Relaxed structures from a DFT study of Mn on Li's site in LiNbO3 (R3c)

They can include metastable forms and reference structures, such as a clean host or a free molecule. Learned potentials proposed many of the starting structures, and made any amorphous part.

A periodic cell (Li15MnNb16O48, charge -1, net moment 1 μB), relaxed in HSE06 with forces of up to 0.16 eV/Å left:
80
Lattice="-5.1376 -8.8986 0 -10.2753 0 0 -5.1376 -2.9662 -9.2559" pbc="T T T"
Li -15.389 -11.807 -9.246
Mn -5.153 -2.959 -9.031
Nb -17.962 -10.423 -8.604
Nb -12.791 -10.336 -8.615
Nb -15.379 -5.995 -8.617
Nb -10.278 -5.929 -8.545
O -9.389 -10.558 -7.673
O -12.175 -8.866 -7.654
O -14.41 -7.274 -7.674
O -9.281 -7.242 -7.671
O -11.923 -6.162 -7.682
O -6.765 -6.148 -7.659
O -14.768 -4.409 -7.659
O -11.867 -2.809 -7.665
O -14.524 -10.67 -7.641
O -17.386 -8.881 -7.624
O -9.645 -4.443 -7.641
O -6.658 -2.888 -7.623
Li -15.409 -8.949 -7.011
Li -10.255 -8.873 -6.953
Li -12.825 -4.457 -6.958
Li -7.705 -4.475 -6.962
Nb -7.652 -7.41 -6.293
Nb -10.238 -2.898 -6.264
Nb -12.855 -7.422 -6.233
Nb -5.165 -2.972 -6.221
O -13.845 -8.745 -5.36
O -13.49 -5.907 -5.376
O -11.301 -4.272 -5.368
O -16.069 -10.33 -5.336
O -10.935 -10.345 -5.312
O -8.729 -8.668 -5.318
O -16.332 -7.621 -5.344
O -11.224 -7.622 -5.34
O -8.34 -5.884 -5.343
O -6.122 -4.271 -5.265
O -13.773 -3.162 -5.341
O -8.651 -3.173 -5.323
Li -7.718 -10.342 -4.681
Li -10.275 -5.912 -4.685
Li -15.378 -5.923 -4.643
Li -7.713 -1.498 -4.649
Nb -10.254 -8.905 -3.961
Nb -7.708 -4.508 -3.95
Nb -12.795 -4.409 -3.968
Nb -15.416 -8.891 -3.922
O -14.759 -7.374 -3.058
O -4.192 -4.674 -3.071
O -11.913 -9.104 -3.011
O -6.776 -9.106 -3.043
O -9.666 -7.382 -2.98
O -11.859 -5.754 -3.05
O -6.723 -5.786 -3.019
O -9.361 -4.651 -3.013
O -7.114 -2.956 -2.987
O -12.198 -2.922 -3.02
O -9.279 -1.305 -3.047
O -4.132 -1.314 -3.043
Li -12.829 -7.384 -2.367
Li -7.722 -7.436 -2.367
Li -10.23 -2.965 -2.355
Li -5.136 -2.987 -2.383
Nb -10.257 -5.924 -1.656
Nb -7.649 -1.488 -1.679
Nb -5.091 -5.898 -1.645
Nb -2.592 -1.474 -1.612
O -6.069 -7.274 -0.762
O -13.546 -8.868 -0.696
O -8.35 -8.843 -0.746
O -11.3 -7.209 -0.685
O -13.758 -6.117 -0.737
O -8.679 -6.106 -0.685
O -10.941 -4.381 -0.72
O -5.767 -4.414 -0.74
O -8.745 -2.75 -0.698
O -3.57 -2.79 -0.725
O -6.069 -1.689 -0.711
O -11.22 -1.617 -0.714
Li -12.825 -4.469 -0.016
Li -7.708 -4.42 -0.024

A periodic cell (Li15MnNb16O48, charge -1, net moment 3 μB), relaxed in HSE06 with forces of up to 0.11 eV/Å left:
80
Lattice="-5.1376 -8.8986 0 -10.2753 0 0 -5.1376 -2.9662 -9.2559" pbc="T T T"
Li -15.384 -11.813 -9.239
Nb -17.914 -10.4 -8.581
Nb -12.822 -10.307 -8.605
Nb -15.383 -6.027 -8.599
Nb -10.275 -5.929 -8.529
O -9.34 -10.587 -7.674
O -14.4 -7.299 -7.663
O -9.279 -7.253 -7.667
O -11.923 -6.16 -7.676
O -11.855 -2.824 -7.658
O -14.538 -10.669 -7.644
O -17.364 -8.875 -7.61
O -12.154 -8.855 -7.642
O -6.777 -6.154 -7.648
O -14.813 -4.447 -7.639
O -9.63 -4.447 -7.635
O -6.673 -2.837 -7.592
Li -15.401 -8.95 -6.979
Li -10.228 -8.902 -6.962
Li -12.849 -4.456 -6.953
Li -7.69 -4.452 -6.97
Nb -7.658 -7.392 -6.277
Nb -5.175 -2.979 -6.262
Nb -10.239 -2.905 -6.258
Nb -12.842 -7.433 -6.226
O -13.84 -8.749 -5.351
O -13.491 -5.915 -5.371
O -11.293 -4.281 -5.365
O -13.771 -3.188 -5.355
O -16.068 -10.329 -5.334
O -10.909 -10.336 -5.318
O -8.722 -8.669 -5.307
O -16.336 -7.618 -5.337
O -11.215 -7.615 -5.327
O -8.351 -5.877 -5.338
O -6.137 -4.262 -5.267
O -8.652 -3.162 -5.318
Li -7.719 -10.362 -4.686
Li -10.28 -5.909 -4.678
Li -15.383 -5.911 -4.642
Li -7.694 -1.492 -4.645
Nb -10.25 -8.909 -3.974
Nb -7.708 -4.498 -3.964
Nb -12.799 -4.413 -3.986
Nb -15.415 -8.892 -3.913
O -11.87 -5.753 -3.055
O -4.207 -4.67 -3.071
O -11.908 -9.118 -3.022
O -6.771 -9.106 -3.026
O -14.763 -7.376 -3.041
O -9.665 -7.397 -2.975
O -6.716 -5.77 -3.038
O -9.367 -4.654 -3.014
O -12.209 -2.924 -3.036
O -7.116 -2.943 -2.981
O -9.288 -1.299 -3.026
O -4.129 -1.33 -3.039
Li -7.7 -7.423 -2.357
Li -5.145 -2.988 -2.374
Li -12.825 -7.406 -2.347
Li -10.248 -2.963 -2.332
Nb -10.251 -5.92 -1.679
Nb -5.09 -5.861 -1.66
Nb -7.636 -1.494 -1.671
Nb -2.624 -1.491 -1.629
O -6.144 -7.208 -0.797
O -8.335 -8.862 -0.731
O -13.487 -8.839 -0.722
O -11.303 -7.199 -0.685
O -13.787 -6.121 -0.714
O -8.692 -6.095 -0.685
O -10.939 -4.392 -0.711
O -5.773 -4.389 -0.743
O -3.582 -2.805 -0.726
O -8.734 -2.734 -0.686
O -11.239 -1.698 -0.731
O -6.057 -1.687 -0.703
Mn -5.18 -8.879 -0.011
Li -12.83 -4.461 -0.013
Li -7.689 -4.412 -0.024

A periodic cell (Li15MnNb16O48, charge -2, net moment 4 μB), relaxed in HSE06 with forces of up to 0.16 eV/Å left:
80
Lattice="-5.1376 -8.8986 0 -10.2753 0 0 -5.1376 -2.9662 -9.2559" pbc="T T T"
Nb -17.892 -10.407 -8.611
Nb -12.884 -10.366 -8.597
Nb -15.391 -6.036 -8.637
Nb -10.258 -5.966 -8.586
O -9.352 -10.595 -7.664
O -9.285 -7.26 -7.658
O -11.927 -6.14 -7.65
O -6.723 -2.779 -7.687
O -14.504 -10.569 -7.643
O -17.388 -8.885 -7.566
O -12.236 -8.87 -7.615
O -14.417 -7.274 -7.646
O -6.787 -6.156 -7.65
O -14.858 -4.409 -7.625
O -9.67 -4.427 -7.607
O -11.839 -2.823 -7.644
Li -10.262 -8.933 -6.992
Li -12.872 -4.473 -7.009
Li -7.695 -4.47 -7
Li -15.425 -8.912 -6.925
Nb -12.81 -7.409 -6.275
Nb -7.649 -7.399 -6.301
Nb -10.241 -2.975 -6.271
Nb -5.085 -2.964 -6.286
O -16.054 -10.333 -5.333
O -10.918 -10.323 -5.349
O -13.844 -8.681 -5.297
O -8.717 -8.647 -5.263
O -16.331 -7.612 -5.336
O -11.207 -7.602 -5.334
O -13.492 -5.876 -5.348
O -8.356 -5.867 -5.339
O -11.268 -4.24 -5.279
O -6.141 -4.205 -5.28
O -13.759 -3.161 -5.345
O -8.631 -3.149 -5.346
Li -17.962 -10.358 -4.696
Li -12.817 -10.368 -4.666
Li -15.397 -5.925 -4.683
Li -10.247 -5.928 -4.676
Nb -15.399 -8.929 -3.964
Nb -10.247 -8.934 -4.01
Nb -12.813 -4.484 -3.978
Nb -7.69 -4.513 -4.005
O -11.925 -9.131 -3.029
O -6.784 -9.105 -3.013
O -14.807 -7.398 -2.976
O -11.864 -5.782 -3.024
O -6.711 -5.777 -3.039
O -9.361 -4.662 -3.019
O -4.223 -4.653 -3.031
O -12.254 -2.953 -2.984
O -7.128 -2.962 -2.952
O -9.295 -1.316 -3.017
O -4.146 -1.342 -3.035
O -9.699 -7.411 -2.947
Li -7.694 -7.431 -2.359
Li -5.152 -2.995 -2.353
Li -12.835 -7.466 -2.341
Li -10.276 -2.982 -2.344
Nb -10.215 -5.928 -1.716
Nb -5.078 -5.89 -1.681
Nb -7.616 -1.508 -1.707
Nb -2.593 -1.484 -1.687
O -8.355 -8.85 -0.707
O -13.449 -8.819 -0.726
O -6.157 -7.184 -0.693
O -13.787 -6.122 -0.704
O -8.626 -6.122 -0.711
O -10.92 -4.391 -0.707
O -5.781 -4.388 -0.714
O -3.58 -2.755 -0.668
O -11.232 -1.7 -0.74
O -6.047 -1.682 -0.71
O -11.282 -7.155 -0.624
O -8.728 -2.712 -0.648
Mn -15.392 -8.898 -0.061
Li -7.675 -4.416 -0.054
Li -10.261 -8.907 -0.041
Li -12.826 -4.43 -0.026

A periodic cell (Li15MnNb16O48, charge -1, net moment 5 μB), relaxed in HSE06:
80
Lattice="-5.1376 -8.8986 0 -10.2753 0 0 -5.1376 -2.9662 -9.2559" pbc="T T T"
Nb -17.89 -10.411 -8.614
Nb -15.39 -6.046 -8.639
Nb -12.894 -10.322 -8.542
Nb -10.276 -5.918 -8.528
O -14.498 -10.575 -7.651
O -9.344 -10.599 -7.664
O -14.393 -7.281 -7.655
O -9.294 -7.24 -7.663
O -6.781 -6.157 -7.653
O -11.919 -6.142 -7.663
O -11.819 -2.826 -7.651
O -6.725 -2.767 -7.699
O -17.393 -8.883 -7.578
O -12.195 -8.852 -7.648
O -14.861 -4.416 -7.627
O -9.625 -4.408 -7.65
Li -10.236 -8.915 -6.973
Li -12.882 -4.464 -6.995
Li -7.672 -4.457 -6.975
Li -15.439 -8.904 -6.922
Nb -7.644 -7.4 -6.306
Nb -5.076 -2.962 -6.282
Nb -12.854 -7.41 -6.219
Nb -10.29 -2.973 -6.214
O -13.495 -5.888 -5.355
O -16.057 -10.347 -5.345
O -10.917 -10.33 -5.349
O -13.84 -8.734 -5.342
O -8.724 -8.64 -5.279
O -16.319 -7.63 -5.341
O -11.225 -7.604 -5.334
O -8.349 -5.871 -5.343
O -11.268 -4.301 -5.33
O -6.147 -4.2 -5.291
O -13.748 -3.176 -5.344
O -8.653 -3.153 -5.348
Li -7.704 -10.332 -4.674
Li -10.244 -5.954 -4.662
Li -5.139 -5.907 -4.666
Li -7.686 -1.496 -4.657
Nb -10.249 -8.941 -4.015
Nb -7.687 -4.514 -4.008
Nb -15.413 -8.883 -3.909
Nb -12.83 -4.441 -3.917
O -11.917 -9.128 -3.029
O -6.775 -9.11 -3.033
O -14.765 -7.382 -3.016
O -9.702 -7.411 -2.959
O -11.872 -5.768 -3.026
O -6.69 -5.778 -3.045
O -9.355 -4.664 -3.02
O -4.213 -4.659 -3.044
O -7.132 -2.959 -2.965
O -12.2 -2.941 -3.029
O -9.299 -1.299 -3.023
O -4.122 -1.346 -3.047
Li -7.719 -7.423 -2.363
Li -5.167 -2.98 -2.358
Li -12.817 -7.445 -2.329
Li -10.245 -2.971 -2.332
Nb -10.208 -5.93 -1.714
Nb -7.612 -1.505 -1.711
Nb -5.129 -5.884 -1.622
Nb -2.641 -1.484 -1.627
O -8.355 -8.861 -0.723
O -13.444 -8.824 -0.727
O -6.146 -7.231 -0.739
O -13.806 -6.122 -0.707
O -8.611 -6.14 -0.715
O -10.915 -4.4 -0.707
O -5.787 -4.394 -0.725
O -3.58 -2.814 -0.719
O -8.736 -2.702 -0.661
O -11.252 -1.703 -0.743
O -6.034 -1.698 -0.714
O -11.283 -7.152 -0.634
Li -10.281 -8.885 -0.027
Li -12.828 -4.457 -0.018
Li -7.699 -4.394 -0.039
Mn -10.246 -0.028 -0.043

A periodic cell (Li15MnNb16O48, charge +6), relaxed in DD-RSH-CAM with forces of up to 0.32 eV/Å left:
80
Lattice="-5.1376 -8.8986 0 -10.2753 0 0 -5.1376 -2.9662 -9.2559" pbc="T T T"
Mn -5.135 -2.964 -9.141
Nb -17.855 -10.294 -8.554
Nb -12.982 -10.322 -8.545
Nb -15.399 -6.079 -8.544
Nb -10.275 -5.932 -8.522
O -9.405 -10.735 -7.784
O -14.856 -4.288 -7.777
O -6.56 -2.783 -7.772
O -12.243 -8.894 -7.682
O -9.236 -7.212 -7.664
O -11.905 -6.202 -7.672
O -6.734 -6.155 -7.685
O -9.688 -4.397 -7.666
O -11.849 -2.751 -7.685
O -14.476 -10.603 -7.605
O -17.36 -8.86 -7.607
O -14.409 -7.234 -7.603
Li -10.321 -8.871 -7.079
Li -7.714 -4.498 -7.092
Li -12.799 -4.428 -7.091
Li -15.411 -8.899 -6.789
Nb -12.86 -7.366 -6.205
Nb -7.741 -7.449 -6.207
Nb -10.232 -2.974 -6.208
Nb -5.136 -2.969 -6.116
O -15.993 -10.36 -5.34
O -10.934 -10.343 -5.326
O -13.864 -8.671 -5.345
O -8.747 -8.702 -5.325
O -16.39 -7.673 -5.34
O -11.217 -7.629 -5.308
O -13.443 -5.873 -5.324
O -8.335 -5.896 -5.313
O -11.273 -4.279 -5.313
O -6.116 -4.3 -5.313
O -13.763 -3.152 -5.32
O -8.64 -3.221 -5.327
Li -12.923 -10.377 -4.811
Li -17.939 -10.311 -4.803
Li -15.377 -6.003 -4.806
Li -10.275 -5.935 -4.705
Nb -10.417 -8.81 -3.973
Nb -7.711 -4.614 -3.974
Nb -12.692 -4.363 -3.973
Nb -15.411 -8.897 -3.904
O -11.947 -9.102 -2.966
O -6.767 -9.141 -3.026
O -14.807 -7.364 -3.028
O -9.72 -7.388 -3.004
O -6.695 -5.79 -2.964
O -11.812 -5.683 -2.998
O -9.291 -4.731 -2.999
O -4.154 -4.596 -3.011
O -7.043 -2.995 -3.016
O -12.176 -2.898 -2.968
O -9.253 -1.293 -3.027
O -4.214 -1.3 -3.011
Li -7.772 -7.447 -2.504
Li -12.836 -7.34 -2.503
Li -10.208 -3.005 -2.494
Li -5.137 -2.962 -2.324
Nb -4.945 -5.742 -1.813
Nb -7.639 -1.736 -1.812
Nb -2.825 -1.412 -1.809
Nb -10.274 -5.927 -1.639
O -8.788 -2.729 -0.752
O -8.257 -8.827 -0.747
O -11.342 -7.224 -0.721
O -13.789 -6.236 -0.744
O -8.628 -6.214 -0.715
O -5.707 -4.469 -0.721
O -10.855 -4.364 -0.713
O -3.561 -2.712 -0.726
O -6.154 -1.735 -0.723
O -13.954 -8.938 -0.534
O -5.834 -7.629 -0.535
O -11.03 -1.246 -0.524
Li -7.585 -4.469 -0.019
Li -2.614 -4.344 -0.026
Li -5.206 -0.091 -0.033

A periodic cell (Li15MnNb16O48, charge +6), relaxed in DD-RSH-CAM with forces of up to 0.20 eV/Å left:
80
Lattice="-5.1376 -8.8986 0 -10.2753 0 0 -5.1376 -2.9662 -9.2559" pbc="T T T"
Mn -5.135 -2.965 -8.874
Nb -17.831 -10.275 -8.574
Nb -13.007 -10.309 -8.57
Nb -15.397 -6.111 -8.57
Nb -10.273 -5.931 -8.527
O -9.425 -10.678 -7.763
O -14.801 -4.294 -7.763
O -6.59 -2.828 -7.761
O -12.223 -8.919 -7.694
O -9.222 -7.199 -7.668
O -11.901 -6.22 -7.675
O -6.721 -6.122 -7.698
O -9.706 -4.391 -7.669
O -11.881 -2.753 -7.694
O -14.496 -10.604 -7.613
O -17.344 -8.838 -7.615
O -14.398 -7.252 -7.611
Li -10.31 -8.864 -7.073
Li -7.724 -4.495 -7.078
Li -12.796 -4.437 -7.082
Li -15.41 -8.898 -6.784
Nb -12.861 -7.372 -6.209
Nb -7.733 -7.45 -6.212
Nb -10.238 -2.97 -6.21
Nb -5.136 -2.968 -6.052
O -13.861 -8.683 -5.353
O -16.005 -10.356 -5.35
O -10.949 -10.35 -5.294
O -8.737 -8.701 -5.333
O -16.381 -7.663 -5.345
O -11.213 -7.644 -5.318
O -13.445 -5.882 -5.329
O -8.322 -5.886 -5.322
O -11.29 -4.273 -5.324
O -6.106 -4.31 -5.287
O -8.649 -3.218 -5.332
O -13.763 -3.137 -5.288
Li -12.936 -10.379 -4.819
Li -17.933 -10.3 -4.812
Li -15.37 -6.012 -4.812
Li -10.274 -5.933 -4.72
Nb -10.409 -8.808 -3.96
Nb -7.717 -4.608 -3.962
Nb -12.695 -4.375 -3.959
Nb -15.41 -8.897 -3.914
O -11.942 -9.093 -2.969
O -6.767 -9.132 -3.033
O -14.796 -7.375 -3.029
O -9.703 -7.377 -3.007
O -6.705 -5.791 -2.968
O -11.81 -5.705 -3.002
O -9.309 -4.722 -3.003
O -4.152 -4.615 -3.026
O -7.053 -2.991 -3.029
O -12.175 -2.91 -2.968
O -9.263 -1.3 -3.035
O -4.205 -1.293 -3.025
Li -7.777 -7.44 -2.527
Li -12.824 -7.338 -2.522
Li -10.213 -3.015 -2.518
Li -5.136 -2.966 -2.331
Nb -4.959 -5.761 -1.802
Nb -7.648 -1.72 -1.805
Nb -2.807 -1.414 -1.801
Nb -10.274 -5.93 -1.655
O -8.803 -2.722 -0.751
O -8.247 -8.818 -0.747
O -11.321 -7.223 -0.718
O -13.787 -6.25 -0.742
O -8.638 -6.197 -0.713
O -5.7 -4.465 -0.723
O -10.866 -4.383 -0.715
O -3.57 -2.709 -0.729
O -6.154 -1.741 -0.723
O -13.749 -8.956 -0.581
O -5.917 -7.431 -0.579
O -11.16 -1.409 -0.576
Li -7.562 -4.49 -0.015
Li -2.606 -4.312 -0.021
Li -5.239 -0.1 -0.024

A periodic cell (Li15MnNb16O48, charge +5, net moment 1 μB), relaxed in DD-RSH-CAM with forces of up to 0.16 eV/Å left:
80
Lattice="-5.1376 -8.8986 0 -10.2753 0 0 -5.1376 -2.9662 -9.2559" pbc="T T T"
Mn -5.165 -2.86 -8.917
Nb -17.809 -10.273 -8.562
Nb -12.935 -10.258 -8.606
Nb -15.394 -6.05 -8.557
Nb -10.264 -5.929 -8.522
O -9.397 -10.654 -7.762
O -14.811 -4.256 -7.795
O -6.587 -2.792 -7.77
O -12.248 -8.86 -7.659
O -9.223 -7.206 -7.663
O -11.896 -6.198 -7.669
O -6.726 -6.105 -7.696
O -9.691 -4.403 -7.654
O -11.853 -2.753 -7.686
O -14.42 -10.641 -7.634
O -17.321 -8.83 -7.608
O -14.402 -7.21 -7.61
Li -10.299 -8.864 -7.052
Li -7.733 -4.462 -7.049
Li -12.784 -4.436 -7.024
Li -15.372 -8.915 -6.8
Nb -12.858 -7.375 -6.206
Nb -7.718 -7.446 -6.205
Nb -10.242 -2.984 -6.201
Nb -5.131 -2.968 -6.076
O -15.994 -10.341 -5.369
O -10.94 -10.344 -5.323
O -13.861 -8.677 -5.349
O -8.729 -8.7 -5.334
O -16.38 -7.649 -5.323
O -11.212 -7.632 -5.305
O -13.444 -5.876 -5.334
O -8.328 -5.886 -5.325
O -6.109 -4.302 -5.301
O -11.301 -4.245 -5.311
O -8.64 -3.226 -5.327
O -13.774 -3.149 -5.279
Li -12.93 -10.386 -4.815
Li -17.925 -10.321 -4.757
Li -15.351 -5.995 -4.678
Li -10.299 -5.903 -4.711
Nb -10.393 -8.808 -3.953
Nb -7.708 -4.611 -3.965
Nb -15.414 -8.912 -3.906
Nb -12.787 -4.403 -3.904
O -6.783 -9.177 -3.046
O -11.942 -9.09 -2.974
O -14.789 -7.419 -3.011
O -9.685 -7.394 -2.996
O -6.706 -5.795 -2.983
O -11.788 -5.717 -3.002
O -9.306 -4.716 -3.007
O -4.152 -4.745 -2.989
O -7.043 -2.998 -3.023
O -12.21 -2.936 -2.954
O -9.26 -1.321 -3.047
O -4.225 -1.322 -3.045
Li -12.83 -7.321 -2.521
Li -10.237 -3.02 -2.528
Li -7.704 -7.459 -2.422
Li -5.115 -3.08 -2.331
Nb -7.631 -1.714 -1.809
Nb -2.84 -1.402 -1.79
Nb -10.277 -5.905 -1.656
Nb -5.054 -5.917 -1.638
O -8.346 -8.84 -0.758
O -8.788 -2.712 -0.751
O -11.297 -7.215 -0.702
O -13.754 -6.237 -0.721
O -8.626 -6.157 -0.723
O -5.71 -4.47 -0.714
O -10.854 -4.363 -0.716
O -3.586 -2.728 -0.729
O -6.152 -1.731 -0.713
O -13.75 -8.922 -0.603
O -5.988 -7.394 -0.604
O -11.193 -1.377 -0.593
Li -2.616 -4.338 -0.05
Li -7.605 -4.415 -0.009
Li -5.166 -0.072 -0.005

A periodic cell (Li15MnNb16O48, charge +4, net moment 2 μB), relaxed in DD-RSH-CAM:
80
Lattice="-5.1376 -8.8986 0 -10.2753 0 0 -5.1376 -2.9662 -9.2559" pbc="T T T"
Li -12.784 -7.355 -9.249
Mn -5.233 -2.941 -8.968
Nb -17.862 -10.298 -8.552
Nb -12.949 -10.248 -8.61
Nb -15.462 -6.017 -8.602
Nb -10.265 -5.921 -8.527
O -9.422 -10.683 -7.794
O -14.837 -4.264 -7.809
O -6.614 -2.782 -7.771
O -12.257 -8.845 -7.668
O -9.237 -7.212 -7.667
O -11.889 -6.184 -7.665
O -6.756 -6.153 -7.67
O -9.682 -4.402 -7.654
O -11.863 -2.767 -7.697
O -14.434 -10.625 -7.638
O -17.35 -8.857 -7.608
O -14.412 -7.137 -7.643
Li -10.31 -8.86 -7.012
Li -12.803 -4.452 -7.018
Li -7.725 -4.458 -7.049
Li -15.376 -8.878 -6.818
Nb -12.833 -7.369 -6.201
Nb -7.719 -7.436 -6.206
Nb -10.25 -2.98 -6.199
Nb -5.132 -2.959 -6.101
O -16.006 -10.346 -5.363
O -13.877 -8.672 -5.378
O -10.925 -10.343 -5.317
O -8.734 -8.699 -5.34
O -11.231 -7.65 -5.301
O -16.382 -7.647 -5.332
O -13.443 -5.861 -5.338
O -8.34 -5.887 -5.32
O -6.117 -4.293 -5.332
O -11.296 -4.249 -5.32
O -13.779 -3.151 -5.293
O -8.641 -3.214 -5.332
Li -12.916 -10.36 -4.788
Li -17.942 -10.315 -4.654
Li -15.348 -5.986 -4.689
Li -10.315 -5.936 -4.701
Nb -7.721 -4.597 -3.962
Nb -15.399 -8.912 -3.912
Nb -10.312 -8.877 -3.892
Nb -12.798 -4.4 -3.907
O -6.756 -9.149 -3.052
O -9.219 -1.317 -3.073
O -11.909 -9.104 -2.966
O -14.773 -7.411 -3.026
O -9.682 -7.366 -2.997
O -6.708 -5.794 -2.996
O -11.793 -5.718 -3.013
O -9.303 -4.691 -3.003
O -4.154 -4.735 -2.988
O -7.007 -3 -3.042
O -12.21 -2.933 -2.975
O -4.121 -1.261 -3.01
Li -12.812 -7.34 -2.541
Li -7.716 -7.469 -2.425
Li -10.255 -2.949 -2.44
Li -5.024 -3.01 -2.329
Nb -7.62 -1.741 -1.807
Nb -10.297 -5.922 -1.661
Nb -5.077 -5.926 -1.639
Nb -2.628 -1.404 -1.623
O -8.73 -2.765 -0.764
O -8.363 -8.818 -0.748
O -11.323 -7.211 -0.71
O -13.771 -6.242 -0.724
O -8.644 -6.141 -0.718
O -5.714 -4.48 -0.708
O -10.89 -4.365 -0.735
O -3.568 -2.728 -0.723
O -6.127 -1.737 -0.715
O -13.767 -8.967 -0.625
O -6.015 -7.408 -0.636
O -11.184 -1.442 -0.619
Li -2.639 -4.381 -0.043
Li -5.166 -0.068 -0.03

A periodic cell (Li15MnNb16O48, charge +3, net moment 3 μB), relaxed in DD-RSH-CAM with forces of up to 0.11 eV/Å left:
80
Lattice="-5.1376 -8.8986 0 -10.2753 0 0 -5.1376 -2.9662 -9.2559" pbc="T T T"
Mn -5.135 -2.964 -9.01
Nb -17.857 -10.365 -8.603
Nb -12.909 -10.281 -8.6
Nb -15.462 -6.038 -8.598
Nb -10.273 -5.929 -8.53
O -9.403 -10.701 -7.803
O -14.834 -4.302 -7.803
O -6.58 -2.795 -7.8
O -12.234 -8.855 -7.673
O -9.254 -7.214 -7.663
O -11.898 -6.18 -7.667
O -6.767 -6.169 -7.679
O -9.673 -4.408 -7.662
O -11.822 -2.772 -7.676
O -14.407 -10.63 -7.644
O -17.406 -8.902 -7.64
O -14.421 -7.166 -7.64
Li -10.281 -8.878 -7.016
Li -12.818 -4.45 -7.025
Li -7.721 -4.466 -7.022
Li -15.409 -8.898 -6.854
Nb -12.831 -7.381 -6.198
Nb -7.739 -7.416 -6.198
Nb -10.256 -2.989 -6.199
Nb -5.136 -2.965 -6.122
O -16.002 -10.35 -5.37
O -13.863 -8.682 -5.37
O -16.378 -7.661 -5.362
O -10.922 -10.35 -5.33
O -8.749 -8.711 -5.347
O -11.228 -7.64 -5.307
O -13.447 -5.866 -5.344
O -8.318 -5.897 -5.314
O -11.284 -4.256 -5.316
O -6.12 -4.283 -5.322
O -13.779 -3.157 -5.322
O -8.635 -3.219 -5.339
Li -12.905 -10.375 -4.68
Li -17.945 -10.323 -4.678
Li -15.38 -5.986 -4.677
Li -10.274 -5.93 -4.695
Nb -15.409 -8.895 -3.927
Nb -10.309 -8.884 -3.895
Nb -7.695 -4.482 -3.897
Nb -12.812 -4.419 -3.897
O -6.768 -9.138 -3.069
O -14.8 -7.37 -3.065
O -9.257 -1.294 -3.065
O -11.907 -9.11 -2.989
O -9.677 -7.37 -3.005
O -6.712 -5.756 -2.981
O -11.818 -5.727 -3.004
O -9.326 -4.702 -3.005
O -4.169 -4.695 -3.004
O -12.206 -2.933 -2.986
O -7.112 -2.939 -3.004
O -4.128 -1.266 -3.002
Li -7.711 -7.452 -2.444
Li -12.866 -7.39 -2.446
Li -10.237 -2.952 -2.439
Li -5.132 -2.963 -2.321
Nb -10.273 -5.925 -1.666
Nb -5.067 -5.915 -1.635
Nb -7.731 -1.546 -1.634
Nb -2.612 -1.426 -1.632
O -8.329 -8.825 -0.752
O -8.743 -2.797 -0.751
O -13.704 -8.927 -0.654
O -5.966 -7.404 -0.651
O -11.299 -7.241 -0.731
O -13.759 -6.17 -0.742
O -8.632 -6.161 -0.722
O -5.72 -4.456 -0.711
O -10.897 -4.389 -0.728
O -3.561 -2.724 -0.714
O -6.141 -1.716 -0.705
O -11.157 -1.465 -0.65
Li -7.653 -4.396 -0.032
Li -2.635 -4.424 -0.03
Li -5.121 -0.063 -0.03

A periodic cell (Li15MnNb16O48, charge +2, net moment 4 μB), relaxed in DD-RSH-CAM with forces of up to 0.12 eV/Å left:
80
Lattice="-5.1376 -8.8986 0 -10.2753 0 0 -5.1376 -2.9662 -9.2559" pbc="T T T"
Mn -5.117 -2.959 -9.116
Nb -17.868 -10.364 -8.598
Nb -12.901 -10.292 -8.584
Nb -15.409 -6.012 -8.521
Nb -10.276 -5.933 -8.531
O -9.379 -10.719 -7.812
O -6.588 -2.786 -7.821
O -14.436 -10.621 -7.652
O -12.22 -8.864 -7.657
O -9.263 -7.22 -7.663
O -11.899 -6.182 -7.662
O -6.766 -6.189 -7.676
O -9.671 -4.407 -7.666
O -11.829 -2.777 -7.673
O -17.394 -8.897 -7.642
O -14.41 -7.253 -7.641
O -14.795 -4.459 -7.64
Li -10.268 -8.903 -6.999
Li -12.83 -4.468 -6.98
Li -7.705 -4.448 -7.034
Li -15.408 -8.911 -6.876
Nb -12.831 -7.401 -6.198
Nb -7.727 -7.409 -6.207
Nb -10.272 -2.981 -6.213
Nb -5.125 -2.974 -6.162
O -10.896 -10.351 -5.355
O -16.012 -10.347 -5.366
O -13.854 -8.698 -5.35
O -8.737 -8.712 -5.354
O -16.375 -7.653 -5.355
O -11.222 -7.643 -5.312
O -13.445 -5.885 -5.339
O -8.331 -5.895 -5.329
O -11.288 -4.259 -5.332
O -6.151 -4.26 -5.343
O -13.778 -3.162 -5.325
O -8.645 -3.202 -5.35
Li -12.874 -10.372 -4.671
Li -17.954 -10.337 -4.664
Li -15.396 -5.955 -4.667
Li -10.283 -5.933 -4.681
Nb -15.405 -8.892 -3.917
Nb -10.285 -8.882 -3.897
Nb -7.715 -4.464 -3.923
Nb -12.822 -4.422 -3.901
O -6.761 -9.132 -3.054
O -14.803 -7.365 -3.052
O -9.263 -1.296 -3.052
O -11.897 -9.128 -3.008
O -9.667 -7.378 -3.012
O -11.832 -5.735 -3.015
O -6.704 -5.723 -3.035
O -9.338 -4.695 -3.017
O -4.182 -4.667 -3.039
O -12.206 -2.932 -2.996
O -7.115 -2.93 -3.019
O -4.116 -1.276 -3.012
Li -12.868 -7.404 -2.417
Li -7.679 -7.42 -2.381
Li -10.254 -2.946 -2.374
Li -5.13 -2.958 -2.329
Nb -10.287 -5.902 -1.644
Nb -5.107 -5.891 -1.627
Nb -7.711 -1.548 -1.631
Nb -2.595 -1.445 -1.615
O -6.133 -7.216 -0.751
O -13.638 -8.919 -0.699
O -8.328 -8.84 -0.743
O -11.312 -7.243 -0.739
O -13.789 -6.166 -0.729
O -8.666 -6.154 -0.706
O -10.897 -4.399 -0.727
O -5.728 -4.389 -0.733
O -8.73 -2.798 -0.729
O -3.553 -2.736 -0.708
O -6.121 -1.703 -0.709
O -11.157 -1.538 -0.676
Li -7.661 -4.416 -0.025
Li -2.606 -4.421 -0.023
Li -5.116 -0.046 -0.034
